According to r²SCAN, orthorhombic LaGaMoO6 in Pna21 has a computed smallest direct band-gap energy Eg,dir of 2.94 eV.
At the r²SCAN level, rhombohedral Mn3RuSi4 in R3 shows a density ρ of 6.38 g/cc, an energy above the convex hull of competing phases of 25 meV per atom, a cohesion energy of 4.75 eV atom⁻¹ and a density of states at the Fermi energy of 0.29 per eV per atom.
At the r²SCAN level, Y2AgCuO4 in I4/mmm shows an average volume per atom of 14 Å³ per atom.
According to r2SCAN+U, triclinic Hf2TiO5 in P-1 has a computed smallest direct band-gap energy Eg,dir of 1.31 eV.
At the r²SCAN level, orthorhombic Mn3PdSi in P212121 shows a density ρ of 6.97 g/cc, an energy above the convex hull of competing phases of 106 meV per atom, a cohesion energy of 4.01 eV atom⁻¹ and a density of states at the Fermi energy of 0.42 per eV per atom.
At the AFQMC on cohesion (with the RPA's size correction) level, triclinic MgAl2TeSe3 in P1 shows an auxiliary-field QMC cohesive energy E_coh of 3.79 eV atom⁻¹ and a fraction of the cohesive energy due to electron correlation of 35 %.
At the r²SCAN level, NbBeB in P-6m2 shows a bulk modulus B0 of 235 GPa.
According to r2SCAN+rVV10, cubic MgPdTe in F-43m has an average volume per atom of 21 Å³ per atom.
According to r²SCAN, orthorhombic Cu2ZnO2 in P21212 has an enthalpy of formation of -0.9 eV atom⁻¹.
At the r²SCAN level, monoclinic Ir2PdGe in P21/m shows a computed band gap Eg of 0.0 eV.
According to r²SCAN, rhombohedral Ta2NbCo9 in R-3m has a magnetic moment per atom of 0.5 μB/atom.
At the PBEsol+DMFT at 600 K with a fixed double counting level, monoclinic Nb3CrSb8 in Pm (double counting: fixed, bands: pbesol, kelvin: 600) shows a magnetic-ion contribution to the states at the poorer edge of the DMFT gap (0 if there is no gap or a wide band sets it) of 0.00 %.
According to r2SCANh, rhombohedral PbTa4O11 in R32 has a computed smallest direct band-gap energy Eg,dir of 4.49 eV, a computed band gap in the presence of spin-orbit coupling of 4.37 eV, a density ρ of 8.90 g/cc and an energy above the convex hull of competing phases of -9 meV per atom. Experimentally, PbTa4O11 (R3) has a band gap of 3.8 eV (powder).
At the r²SCAN level, Ni2Pd3Au in Pmma (remark: the magnetic order is undecided) shows a maximum on-site magnetic moment of 0.93 μB, a net magnetization of 0.00 T, a modulus of the electron spin polarization P(EF) of 0.00 % and an energy of the lowest non-ferromagnetic order relative to the ferromagnetic state of -1 meV per magnetic atom.
At the r2SCAN+U level, triclinic NiCoScF7 in P-1 (remark: the magnetic order is undecided) shows a magnetic moment per atom of 0.3 μB/atom.
According to r²SCAN, hexagonal KCd5 in P6/mmm (no spin) has an enthalpy of formation of -0.1 eV atom⁻¹.
According to r²SCAN, trigonal Li2Zn3P2H2 in P-3m1 has an average volume per atom of 17 Å³ per atom.
According to r2SCAN+U+rVV10, Mn2VI6 in Pnnm has a maximum on-site magnetic moment of 4.62 μB, a net magnetization of 0.00 T and an energy of the lowest non-ferromagnetic order relative to the ferromagnetic state of -9 meV per magnetic atom.
According to HSE06, monoclinic LiAgZr2N2S2 in Pm has a computed smallest direct band-gap energy Eg,dir of 2.70 eV and a computed band gap in the presence of spin-orbit coupling of 2.09 eV.
According to HSE06, perovskite terbium orthochromite (remark: 4f levels left out) has a computed smallest direct band-gap energy Eg,dir of 4.50 eV and a computed band gap in the presence of spin-orbit coupling of 4.39 eV. As measured, it has an optical gap of 3.27 eV (from a Tauc plot for a direct gap, at an unstated temperature, by diffuse reflectance, on a powder) and a band gap of 3.27 eV (powder, UV-Vis diffuse reflectance).
According to r²SCAN, hexagonal PrGaAl (0001) in P-6m2 has a surface energy of 1.4 J m-2.
According to r²SCAN, YAlCO in P63mc has a shear modulus of elasticity of 108 GPa and an E of 265 GPa.
According to r2SCAN+rVV10, Al2GeTe in I-42d has a shear modulus of elasticity of 33 GPa and an E of 82 GPa.
According to r²SCAN, monoclinic InIr2O6 in P21/m has a maximum on-site magnetic moment of 0.20 μB, a net magnetization of 0.00 T and an energy of the lowest non-ferromagnetic order relative to the ferromagnetic state of -4 meV per magnetic atom.
According to r2SCAN+rVV10, orthorhombic Ag2InSbO6 in Cccm (remark: the magnetic order is undecided) has a maximum on-site magnetic moment of 0.17 μB, a net magnetization of 0.00 T, a modulus of the electron spin polarization P(EF) of 88 % and an energy of the lowest non-ferromagnetic order relative to the ferromagnetic state of 1 meV per magnetic atom.
According to GGA-PBEsol, Pd3Pb in Pm-3m has a computed band gap Eg of 0.0 eV.
According to r²SCAN, rhombohedral Hf3O in R-3c has an average volume per atom of 17 Å³ per atom.
At the r2SCAN+rVV10 level, orthorhombic LaYNiS5 in Pmc21 shows a density ρ of 4.73 g/cc, an energy above the convex hull of competing phases of 113 meV per atom, a cohesion energy of 5.23 eV atom⁻¹ and a density of states at the Fermi energy of 0.15 per eV per atom.
According to r²SCAN, rhombohedral Ta2Mn3Al (10-14) in R-3m has a surface energy of 2.5 J m-2.
According to r²SCAN, hexagonal ScCo2BeB2 in P6/mmm has an enthalpy of formation of -0.3 eV atom⁻¹.
According to r2SCAN+rVV10, monoclinic CuZrSbO5 in Cc has an enthalpy of formation of -2.1 eV atom⁻¹.
According to r2SCAN+rVV10, monoclinic TaNF2 in P21 has an average volume per atom of 12 Å³ per atom.